When B5 Be1 Mg1 Si1 (space group P2<sub>1</sub>/c, #14) is calculated with DFT (r2SCAN), the atomic volume is 9.6 Å^3/atom.
When Ag1 Ca1 In1 Tl1 (space group Pmma, #51) is calculated with DFT (r2SCAN), the atomic volume is 24.9 Å^3/atom.
We ran r2SCAN+rVV10 on Cs2 Ge2 Pt1 (space group Cmcm, #63) and found that its atomic volume is 36.9 Å^3/atom.
When Mg1 N3 Ti2 (space group P6<sub>3</sub>/mcm, #193) is calculated with DFT (r2SCAN), the atomic volume is 9.6 Å^3/atom.
We ran r2SCAN+rVV10 on Ca1 Ga1 Se4 Y1 (space group Pnma, #62) and found that its atomic volume is 28.0 Å^3/atom.
We ran DFT (r2SCAN) on Zn4GaAlAs2Se4 (space group P2) and found that its atomic volume is 22.9 Å^3/atom.
When Er3 Ge2 Ru2 Si1 (space group Cmcm, #63) is calculated with DFT (r2SCAN), the atomic volume is 19.3 Å^3/atom.
We ran DFT (r2SCAN) on Hg1 Mo7 N28 Si14 (space group P-6, #174) and found that its atomic volume is 13.9 Å^3/atom.
When Ta6Ir2Pt5Sn7 (space group C2) is calculated with DFT (r2SCAN), the atomic volume is 21.0 Å^3/atom.
We ran DFT (r2SCAN) on Ce1 Sb2 Sc1 (space group Fd-3m, #227) and found that its atomic volume is 29.6 Å^3/atom.
We ran r2SCAN+rVV10 on NaGeSiN3 (space group Cc) and found that its atomic volume is 11.2 Å^3/atom.
When AgTa2Se4 (space group Pmm2) is calculated with DFT (r2SCAN), the atomic volume is 24.3 Å^3/atom.
When Cd5(SH)2S3BrCl (space group Cm) is calculated with HSE06+D3, the atomic volume is 23.4 Å^3/atom.
When B37N35 (space group Pm) is calculated with DFT (r2SCAN), the atomic volume is 9.4 Å^3/atom.
When S1 Se6 (space group C2, #5) is calculated with hybrid DFT (HSE06), the atomic volume is 34.4 Å^3/atom.
When Ba2Pa2O7 (space group Fd-3m) is calculated with r2SCAN+rVV10, the atomic volume is 17.6 Å^3/atom.
We ran r2SCAN+rVV10 on zircon-type lutetium vanadate and found that its atomic volume is 12.6 Å^3/atom. When it is measured, the volume is 12.80 Å³/atom (298 K, diffraction).
When Nb1 Si2 Ta3 (space group Cmmm, #65) is calculated with DFT (r2SCAN), the atomic volume is 16.1 Å^3/atom.
We ran DFT (r2SCAN) on Ir6In2SnB3 (space group P-62m) (no spin) and found that its atomic volume is 15.0 Å^3/atom.
When Fe1 Mn1 O4 Y1 (space group P4<sub>1</sub>22, #91) is calculated with DFT (r2SCAN), the atomic volume is 12.3 Å^3/atom.
We ran r2SCAN+rVV10 on Cs1 Mo3 Te3 (space group P6<sub>3</sub>/m, #176) and found that its atomic volume is 29.2 Å^3/atom.
We ran DFT (PBEsol) on As3 Sc4 Se1 (space group P-6m2, #187) and found that its atomic volume is 20.1 Å^3/atom.
We ran r2SCAN+D4 on HfTe<sub>2</sub> (hafnium(IV) telluride) (space group P-3c1, #165) and found that its atomic volume is 33.3 Å^3/atom.
We ran DFT (r2SCAN) on F1 Nd1 Ru1 Si1 (space group P4/nmm, #129) and found that its atomic volume is 17.1 Å^3/atom.